crystal & space group & case & method & remark & result & experiment \\
\hline
Ga1 In1 N2 & R3m, no. 160 & - & PET-OMAD-S (machine-learned potential) & - & orientation-averaged phonon thermal conductivity at room temperature 64.11 W/m-K; phonon thermal conductivity perpendicular to the c-axis at room temperature 67.77 W/m-K; c-axis component of the lattice thermal conductivity tensor at room temperature 56.79 W/m-K; average lattice thermal conductivity of the isotopically pure crystal at room temperature 66.96 W/m-K & - \\
cubic cadmium(II) selenide & F-43m, no. 216 & - & GGA-PBEsol & - & orientation-averaged phonon thermal conductivity at room temperature 9.061 W/m-K; average lattice thermal conductivity of the isotopically pure crystal at room temperature 9.389 W/m-K & CdSe (hexagonal, P63mc): thermal conductivity 9 W/(m K) \\
zinc telluride & R3m, no. 160 & - & GGA-PBEsol & - & orientation-averaged phonon thermal conductivity at room temperature 23.17 W/m-K; phonon thermal conductivity perpendicular to the c-axis at room temperature 22.76 W/m-K; c-axis component of the lattice thermal conductivity tensor at room temperature 24.00 W/m-K; average lattice thermal conductivity of the isotopically pure crystal at room temperature 24.52 W/m-K & ZnTe (F-43m): thermal conductivity 18 W/(m K) (300 K); ZnTe (cubic, F-43m): thermal conductivity 0.18 W/(cm K) (300 K) \\
β-cristobalite silicon(IV) oxide & I-42d, no. 122 & - & PET-OMAD-S+D3(BJ) (machine-learned potential) & - & orientation-averaged phonon thermal conductivity at room temperature 15.33 W/m-K; phonon thermal conductivity perpendicular to the c-axis at room temperature 16.12 W/m-K; c-axis component of the lattice thermal conductivity tensor at room temperature 13.73 W/m-K; average lattice thermal conductivity of the isotopically pure crystal at room temperature 15.36 W/m-K & SiO2 (amorphous, fused quartz glass): thermal conductivity 1.4 W/(m K); SiO2 (hexagonal): thermal conductivity 6.8 W/(m K) (in the basal plane, 298 K), thermal conductivity 13 W/(m K) (along c, 298 K) \\
Be1 Se2 Zn1 & R3m, no. 160 & under biaxial strain of +1.5% in the (0001) plane & PET-OMAD-S (machine-learned potential) & - & orientation-averaged phonon thermal conductivity at room temperature 21.08 W/m-K; phonon thermal conductivity perpendicular to the c-axis at room temperature 22.78 W/m-K; c-axis component of the lattice thermal conductivity tensor at room temperature 17.66 W/m-K; average lattice thermal conductivity of the isotopically pure crystal at room temperature 23.03 W/m-K & - \\
wurtzite MgSe & P63mc & - & PET-OMat-S (machine-learned potential) & - & orientation-averaged phonon thermal conductivity at room temperature 18.56 W/m-K; phonon thermal conductivity perpendicular to the c-axis at room temperature 17.41 W/m-K; c-axis component of the lattice thermal conductivity tensor at room temperature 20.84 W/m-K; average lattice thermal conductivity of the isotopically pure crystal at room temperature 19.94 W/m-K & - \\
otavite (cadmium(II) carbonate) & - & - & PET-OMAD-S (machine-learned potential) & - & orientation-averaged phonon thermal conductivity at room temperature 3.802 W/m-K; phonon thermal conductivity perpendicular to the c-axis at room temperature 3.870 W/m-K; c-axis component of the lattice thermal conductivity tensor at room temperature 3.666 W/m-K; average lattice thermal conductivity of the isotopically pure crystal at room temperature 3.841 W/m-K & - \\
InGa2AlAs4 & I-42m & - & PET-OMat-S (machine-learned potential) & - & orientation-averaged phonon thermal conductivity at room temperature 16.50 W/m-K; phonon thermal conductivity perpendicular to the c-axis at room temperature 17.12 W/m-K; c-axis component of the lattice thermal conductivity tensor at room temperature 15.25 W/m-K; average lattice thermal conductivity of the isotopically pure crystal at room temperature 16.62 W/m-K & - \\
O3-NaScO2 & R-3m, no. 166 & - & PET-OMat-S (machine-learned potential) & - & orientation-averaged phonon thermal conductivity at room temperature 9.755 W/m-K; phonon thermal conductivity perpendicular to the c-axis at room temperature 12.20 W/m-K; c-axis component of the lattice thermal conductivity tensor at room temperature 4.861 W/m-K; average lattice thermal conductivity of the isotopically pure crystal at room temperature 9.758 W/m-K & - \\
Cd1 S2 Zn1 & P-4m2, no. 115 & at 2 GPa & PET-MAD-S 1.6+D3(BJ) (machine-learned potential) & - & orientation-averaged phonon thermal conductivity at room temperature 11.62 W/m-K; phonon thermal conductivity perpendicular to the c-axis at room temperature 12.62 W/m-K; c-axis component of the lattice thermal conductivity tensor at room temperature 9.616 W/m-K; average lattice thermal conductivity of the isotopically pure crystal at room temperature 12.37 W/m-K & - \\
Al1 In1 N2 & R-3m, no. 166 & - & GGA-PBEsol & doubtful & orientation-averaged phonon thermal conductivity at room temperature 11.54 W/m-K; phonon thermal conductivity perpendicular to the c-axis at room temperature 11.41 W/m-K; c-axis component of the lattice thermal conductivity tensor at room temperature 11.79 W/m-K; average lattice thermal conductivity of the isotopically pure crystal at room temperature 11.55 W/m-K & - \\
Al2AsSb & P-4m2 & at 4 GPa & PET-OMat-S (machine-learned potential) & - & orientation-averaged phonon thermal conductivity at room temperature 35.41 W/m-K; phonon thermal conductivity perpendicular to the c-axis at room temperature 37.34 W/m-K; c-axis component of the lattice thermal conductivity tensor at room temperature 31.55 W/m-K; average lattice thermal conductivity of the isotopically pure crystal at room temperature 35.97 W/m-K & - \\
cubic boron monoarsenide & F-43m, no. 216 & - & GGA-PBEsol & - & orientation-averaged phonon thermal conductivity at room temperature 1222 W/m-K; average lattice thermal conductivity of the isotopically pure crystal at room temperature 1405 W/m-K & thermal conductivity 1300 W/(m K) (zincblende, single crystal, 298 K, nearly defect-free) \\
MgMoN2 & P63/mmc & -2% biaxial strain in the (0001) plane & PET-MAD-S 1.6 (machine-learned potential) & - & orientation-averaged phonon thermal conductivity at room temperature 62.34 W/m-K; phonon thermal conductivity perpendicular to the c-axis at room temperature 76.68 W/m-K; c-axis component of the lattice thermal conductivity tensor at room temperature 33.65 W/m-K; average lattice thermal conductivity of the isotopically pure crystal at room temperature 78.57 W/m-K & - \\
LiF & Fm-3m & at 6 GPa & PET-OMAD-S (machine-learned potential) & - & orientation-averaged phonon thermal conductivity at room temperature 25.18 W/m-K; average lattice thermal conductivity of the isotopically pure crystal at room temperature 25.46 W/m-K & LiF (Fm-3m) at ambient pressure: thermal conductivity 0.1 W/(cm K) (273 K, lattice part, isotopically pure 7Li) \\
orthorhombic iron diselenide & - & - & PET-OMat-S (machine-learned potential) & - & orientation-averaged phonon thermal conductivity at room temperature 26.64 W/m-K; average lattice thermal conductivity of the isotopically pure crystal at room temperature 31.97 W/m-K & thermal conductivity 7.96 W/(m K) (polycrystal, 99.7% dense, 300 K, less the electrons' part, laser flash) \\
spinel HgAl2S4 & - & - & PET-OMAD-S (machine-learned potential) & - & orientation-averaged phonon thermal conductivity at room temperature 3.356 W/m-K; average lattice thermal conductivity of the isotopically pure crystal at room temperature 3.370 W/m-K & - \\
half-Heusler ScNiSb & F-43m, no. 216 & - & PET-OMat-S (machine-learned potential) & - & orientation-averaged phonon thermal conductivity at room temperature 12.45 W/m-K; average lattice thermal conductivity of the isotopically pure crystal at room temperature 12.83 W/m-K & thermal conductivity 8.1 W/(m K) (295 K, measured total) \\
calcium carbodiimide & R-3m, no. 166 & +4.5% [0001] uniaxial strain & PET-OMat-S (machine-learned potential) & - & orientation-averaged phonon thermal conductivity at room temperature 12.42 W/m-K; phonon thermal conductivity perpendicular to the c-axis at room temperature 11.56 W/m-K; c-axis component of the lattice thermal conductivity tensor at room temperature 14.13 W/m-K; average lattice thermal conductivity of the isotopically pure crystal at room temperature 12.62 W/m-K & - \\
w-BN & P63mc & - & GGA-PBEsol & - & orientation-averaged phonon thermal conductivity at room temperature 696.1 W/m-K; phonon thermal conductivity perpendicular to the c-axis at room temperature 714.0 W/m-K; c-axis component of the lattice thermal conductivity tensor at room temperature 660.3 W/m-K; average lattice thermal conductivity of the isotopically pure crystal at room temperature 1282 W/m-K & BN (P63/mmc): thermal conductivity 4.8 W/(m K) (along c, 295 K, time-domain thermoreflectance); BN (cubic, F-43m): thermal conductivity 749 W/(m K) (300 K); BN (hexagonal, P63/mmc): thermal conductivity 400 W/(m K) (in the basal plane) \\
aluminium nitride & - & +3% [11-20] uniaxial strain & PET-OMAD-S (machine-learned potential) & - & orientation-averaged phonon thermal conductivity at room temperature 265.0 W/m-K; phonon thermal conductivity perpendicular to the c-axis at room temperature 271.5 W/m-K; c-axis component of the lattice thermal conductivity tensor at room temperature 252.0 W/m-K; average lattice thermal conductivity of the isotopically pure crystal at room temperature 265.3 W/m-K & unstrained AlN (P63mc): thermal conductivity 170 W/(m K) (packaging material); unstrained AlN (wurtzite, P63mc): thermal conductivity 260 W/(m K), thermal conductivity 180 W/(m K) (ceramic) \\
antifluorite dilithium oxide & - & under biaxial strain of -1.2% in the (111) plane & PET-OMat-S (machine-learned potential) & - & orientation-averaged phonon thermal conductivity at room temperature 21.08 W/m-K; phonon thermal conductivity perpendicular to the c-axis at room temperature 21.59 W/m-K; c-axis component of the lattice thermal conductivity tensor at room temperature 20.05 W/m-K; average lattice thermal conductivity of the isotopically pure crystal at room temperature 21.81 W/m-K & - \\